DFT results

| crystal | symmetry | system | measured | theory | remark | result |
|---|---|---|---|---|---|---|
| tetragonal rutile O2Sn | - | strained +1.2% in shear between [001] and [100] | unstrained O2Sn (rutile, P42/mnm): highest zone-centre phonon 782 cm⁻¹ (single crystal, B2g) | MACE-MPA-0 (machine-learned potential) | without LO-TO splitting | highest optical phonon frequency at Γ 706 1/cm |
| GeHg2Se4 | #82 | under biaxial strain of +0.5% in the (100) plane | unstrained GeHg2Se4 (I-4): volume 25.87 Å³/atom (150 K, diffraction) | CHGNet 0.3.0+D3(BJ) (machine-learned potential) | - | volume 26.5 Å3/atom |
| Al2Fe3O8V | #12 | - | - | PBE+U | - | lattice parameter a 10.15 Å; unit-cell edge length b 5.886 Å; c-axis lattice parameter 6.014 Å; cell angle beta (conventional cell) 124.4 deg |
| CoGa5Tb | #123 | under biaxial strain of +1.2% in the (100) plane | - | DFT-PBE | - | electronic DOS in a window of about ±0.2 eV centered on the Fermi energy 0.933 states/eV per atom; DOS spin polarization near E_F -68.86 %; maximum local spin moment 5.735 μ_B; energy relative to the unstrained structure 2.903 meV atom⁻¹; average in-plane stress (σ_xx + σ_yy)/2 (tensile > 0) 2.167 GPa |
| wurtzite GaSb | P63mc | - | GaSb (F-43m): shear modulus 34 GPa (polycrystal, 298 K); GaSb (cubic, F-43m): Young's modulus 76 GPa (298 K) | revPBE | - | isotropic shear modulus μ (Hill approximation) 28.06 GPa; VRH Young's modulus 68.81 GPa; elastic stiffness c11 80.66 GPa; elastic stiffness c12 24.10 GPa; elastic stiffness c13 17.94 GPa; elastic stiffness c33 95.99 GPa |
| CuIrMn2 | #12 | - | - | r²SCAN+rVV10 | - | calculated energy band gap 0.00 eV |
| TaMoSe2Te2 | P-6m2 | - | - | r²SCAN+rVV10 | doubtful: it includes the strain energy of another functional's geometry | ΔE_f -0.48 eV per atom |
| HfTiO4 | Pc | -1% uniaxial strain along [100] | unstrained HfTiO4 (Pbcn): density 7.21 g/cm³ | DFT-PBE | - | lattice parameter a 4.927 Å; unit-cell edge length b 5.002 Å; c-axis lattice parameter 5.379 Å; density ρ 7.320 g/cm3; mean nearest-neighbour (NN) spacing 1.920 Å; shortest center-to-vertex distance in the O coordination polyhedron 1.842 Å |
| ordered Mg0.25Zn0.75S | #221 | - | - | DFT-PBEsol | - | volume 16.2 Å3/atom |
| Chevrel-phase BaMo6S8 | - | (0001) plane strained biaxially by +1.6%, remaining dimensions unchanged | - | PET-OMat-S (machine-learned potential) | - | energy relative to the unstrained structure 3.077 meV atom⁻¹; average in-plane stress (σ_xx + σ_yy)/2 (tensile > 0) 1.464 GPa |
| BrCl2Li3 | #187 | - | - | DFT-HSE06 | - | calculated min. direct gap 5.735 eV |
| Ge2PbSi | #156 | - | - | LAK | doubtful: it includes the strain energy of another functional's geometry | ΔE_f 0.27 eV per atom |
| Si2GeSn | Pm | +4.5% biaxial strain in the (010) plane, other dimensions held | - | PET-MAD-S 1.6 (machine-learned potential) | without LO-TO splitting | highest optical phonon frequency at Γ 404 1/cm |
| ordered Cd0.5Zn0.5Te | #115 | ε = +1.6% along [001], all other strain components zero | - | PET-MAD-S 1.6 (machine-learned potential) | - | energy relative to the unstrained structure 1.568 meV atom⁻¹; longitudinal stress in uniaxial tension (+) or compression (−) 0.973 GPa |
| MnMo | #123 | - | - | DFT-PBEsol | - | density ρ 9.617 g/cm3; mean nearest-neighbour (NN) spacing 2.567 Å; lattice parameter a 2.972 Å; c-axis lattice parameter 2.950 Å; mean distance d_avg of the 8 nearest atoms from the Mo site 2.567 Å |
| Ni3Pd6Rh3Sc4 | #187 | - | - | DFT-PBE | - | net magnetization 0.00 μ_B/atom |
| MoPd6Zr | #25 | - | - | DFT-PBE | - | density ρ 10.86 g/cm3; mean nearest-neighbour (NN) spacing 2.739 Å; lattice parameter a 4.597 Å; unit-cell edge length b 5.565 Å; c-axis lattice parameter 4.934 Å; mean distance d_avg of the 12 nearest atoms from the Pd site 2.816 Å |
| AgAu2Sn | #187 | - | - | rSCAN | - | volume 21.9 Å3/atom |
| Ba3O9Ti2Zr | #123 | - | - | DFT-r2SCAN | doubtful: it includes the strain energy of another functional's geometry | ΔE_f -3.45 eV per atom |
| Al2PSb | R3m | +2% biaxial strain in the (0001) plane, other dimensions held | - | HSE06@PBE | - | calculated energy band gap 0.91 eV |
| InGaAlN3 | P3m1 | - | - | PBE0 | - | calculated energy band gap 2.61 eV |
| Co2Nb | #194 | - | Co2Nb (Fd-3m): formation enthalpy -13.7 kcal/mol, or -0.198 eV/atom (298 K) | DFT-PBE | doubtful | ΔE_f -0.15 eV per atom |
| Hf2O8SiZr | #25 | - | - | PET-OMat-S (machine-learned potential) | - | volume 10.9 Å3/atom |
| hcp Sc | P63/mmc | - | - | DFT (LDA) | - | electronic DOS in a window of about ±0.2 eV centered on the Fermi energy 1.851 states/eV per atom; ⟨v_F⟩ 2.569 10⁵ m/s |